1. gaspéite (NiCO3): DFT-LDA largest on-site spin moment 1.492 Bohr magnetons [experiment: ordered moment = 1.9 μB (for Ni, at 4.5 K, by neutron diffraction, on a powder)]
2. magnesiochromite (MgCr2O4): DFT (r2SCAN) (remark: not the ground state) largest on-site spin moment 2.896 Bohr magnetons [experiment: ordered moment = 2.63 μB (for Cr, 4.2 K)]
3. CdNiO2 (R-3m, No. 166): DFT (PBE) largest on-site spin moment 1.505 Bohr magnetons
4. CoNiBr4 (C2/m): PBE+U largest on-site spin moment 2.591 Bohr magnetons
5. beta-TiCl3: PBE+D3(BJ) largest on-site spin moment 0.057 Bohr magnetons
6. FePd (R-3m, No. 166), (11-20) face, 6.8 Å film: DFT (PBE) (remark: doubtful: differences from other cells or methods may come from unequal k-meshes, smearings or other settings) largest on-site spin moment 3.048 Bohr magnetons
7. MnSe (C2/m, No. 12), under +2% of biaxial strain in the (11-20) plane: DFT-LDA largest on-site spin moment 4.443 Bohr magnetons
8. M'-YTaO4 (P2/c, No. 13), neutral vacancy on the Ta sublattice, 24-atom cell: DFT (PBE) (remark: doubtful) largest on-site spin moment 0.961 Bohr magnetons
9. VTaAs2Br2, free-standing 2D crystal: hybrid DFT (HSE06) largest on-site spin moment 1.687 Bohr magnetons
10. VCl3 (R-3, No. 148), free-standing 2D crystal, 2 layers: DFT (r2SCAN) largest on-site spin moment 1.863 Bohr magnetons
11. CdNiTiTe4, sheet: DFT (PBE) (remark: doubtful) largest on-site spin moment 0.075 Bohr magnetons
12. scacchite (MnCl2) (R-3m, No. 166), free-standing 2D crystal, 2 layers: DFT (PBEsol) (remark: not the ground state) largest on-site spin moment 4.375 Bohr magnetons
13. FeSbO4 (Cmmm): DFT (r2SCAN) largest on-site spin moment 3.931 Bohr magnetons
14. Ni2Ag3 (C2/m, No. 12), (100) face, 7.6 Å film: DFT (PBEsol) largest on-site spin moment 0.320 Bohr magnetons
15. K2NaGaAs2 (C2/c, No. 15), Pb replacing Ga, 1 in 4: HSEsol largest on-site spin moment 0.079 Bohr magnetons
16. MgNiO2 (R-3m), (10-10) surface, 5.2 Å film: DFT (PBE) largest on-site spin moment 1.299 Bohr magnetons
17. InAlO3 (R32, No. 155), N replacing O (4-fold site), 16.7% N: DFT (PBE) (remark: doubtful) largest on-site spin moment 0.491 Bohr magnetons
18. CaPbMo2O8 (I-4, No. 82), neutral H interstitial, 24-atom cell: DFT (r2SCAN) (remark: doubtful) largest on-site spin moment 0.414 Bohr magnetons
19. rutile FeF2 (P4_2/mnm, No. 136): DFT (PBEsol) largest on-site spin moment 3.487 Bohr magnetons [experiment: ordered moment = 4 μB (for Fe, 23 K)]
20. VNiSi (F-43m, No. 216), (110) face, 5.8 Å film: DFT (PBE) largest on-site spin moment 0.594 Bohr magnetons
21. ordered Sn0.5Ge0.5O2 (I4_1/a, No. 88), In replacing Ge, 25% In: DFT (PBE) largest on-site spin moment 0.125 Bohr magnetons
22. VW2NbS8 (Pmm2), neutral S vacancy (site 4 of 4), 24-atom cell: hybrid DFT (HSE06) largest on-site spin moment 0.795 Bohr magnetons
23. CuSnO2 (I4mm, No. 107), (100) face, 5.8 Å film: DFT (PBEsol) largest on-site spin moment 0.000 Bohr magnetons
24. WSeTe, Sb replacing W in a sheet, 1 in 12: DFT (PBEsol) largest on-site spin moment 0.076 Bohr magnetons
25. TiN, film with its surfaces parallel to the (11-20) planes, about 7 Å thick, with Cr for the outermost Ti: DFT (PBEsol) (remark: doubtful) largest on-site spin moment 1.632 Bohr magnetons
26. Li2CuO2 (Immm, No. 71), (010) face, 5.6 Å film: DFT (r2SCAN) largest on-site spin moment 0.611 Bohr magnetons
27. Mg2CoO4 (Fd-3m): mBJ largest on-site spin moment 3.215 Bohr magnetons
28. FeAlF5 (Immm): DFT (r2SCAN) largest on-site spin moment 3.626 Bohr magnetons
29. tetragonal Sr2NiWO6, (100) face, 11.2 Å film: DFT (PBE) (remark: not the ground state) largest on-site spin moment 1.493 Bohr magnetons
30. Fe2Co2PtNi (P4/mmm, No. 123), (110) face, 8.2 Å film: DFT (PBEsol) largest on-site spin moment 3.010 Bohr magnetons
31. FeNi5O6 (C2/m, No. 12): DFT (PBE) (remark: not the ground state) largest on-site spin moment 3.592 Bohr magnetons
32. Ba2CoO4 (Pnma, No. 62): DFT (PBEsol) (remark: not the ground state) largest on-site spin moment 2.736 Bohr magnetons [experiment: Ba2CoO4 (monoclinic, P21/c): ordered moment = 2.69 μB (single crystal, for Co, 5 K, single-crystal neutron diffraction)]